Calculated properties

[PBEsol+DMFT] WRu2Ni [P4/mmm], -2% strain applied along the [001] axis: largest persistent d-electron local moment in the paramagnet = 0.078 μ_B, largest unscreened (instantaneous) d-shell local moment = 1.525 μ_B, m*/m_band = 1.218
[PBEsol] Ba2ZrPdO6 [Fm-3m]: Hill shear modulus = 96.11 GPa, aggregate Young's modulus Y (VRH) = 242.0 GPa, single-crystal elastic constant C11 = 330.1 GPa, single-crystal elastic constant C12 = 85.93 GPa, single-crystal elastic constant C44 = 81.84 GPa
[PBEsol] Ti2CoPb [F-43m]: lowest zone-center optical phonon frequency (negative if imaginary) = 153.6 1/cm
[HSE06] Ti3FeAl4 [P4/mmm]: theoretical bandgap energy = 0.00 eV
[r²SCAN] AlN [R3m]: ΔHf = -1.62 eV/atom; vs observed: AlN (P63mc): formation enthalpy = -76.5 kcal/mol, or -1.66 eV/atom (298 K)
[PBEsol] TiSiC2 [P-4m2]: me* = 0.50 m0
[LDA (VWN)] ZrTiNi2Ge4 [P4mm], 20 GPa: average DOS within approximately ±0.2 eV of the Fermi level = 0.638 states/eV per atom
[PBEsol] ScNi4Cd [F-43m]: ΔHf = -0.39 eV/atom
[TASK] PbGeSTe [Cm]: me* = 0.23 m0
[r²SCAN] Sr2AlTaO6 [I4/m]: single-crystal elastic constant C33 = 324.6 GPa, single-crystal elastic constant C44 = 132.1 GPa, Poisson's ratio (Hill) = 0.239, polycrystalline longitudinal sound velocity = 7.178 km/s, polycrystalline shear wave velocity = 4.205 km/s, θD from the mean sound velocity = 609.6 K
[r²SCAN] Sr2CuO3 [Immm]: cell length a = 3.516 Å, lattice parameter b = 3.934 Å, unit-cell parameter c = 12.62 Å, volumetric mass density = 5.455 g/cm³, average nearest-neighbour interatomic distance = 2.138 Å; vs observed: a = 3.503, b = 3.916, c = 12.716 Å (diffraction, on the paper's own axes)
[PBEsol] CSi11 [Pmm2]: atomic volume = 18.1 Å^3/atom
[SevenNet-0 (machine-learned potential)] Ti2MoNi [P4/mmm]: atomic volume = 14.9 Å^3/atom
[PET-OMAD-S (machine-learned potential)] RbSbO2 [C2/c]: lowest zone-center optical phonon frequency (negative if imaginary) = 55.41 1/cm
[r²SCAN] KGeBi [R3m], on the lattice of KGeSb: theoretical bandgap energy = 0.31 eV
[r²SCAN+D3(BJ)] ScV3O4Br4 [Fmm2]: volumetric mass density = 4.353 g/cm³, average nearest-neighbour interatomic distance = 2.157 Å, cell length a = 6.896 Å, lattice parameter b = 7.593 Å, unit-cell parameter c = 16.94 Å, mean separation ⟨d⟩ between scandium and its 4 closest neighbors = 2.086 Å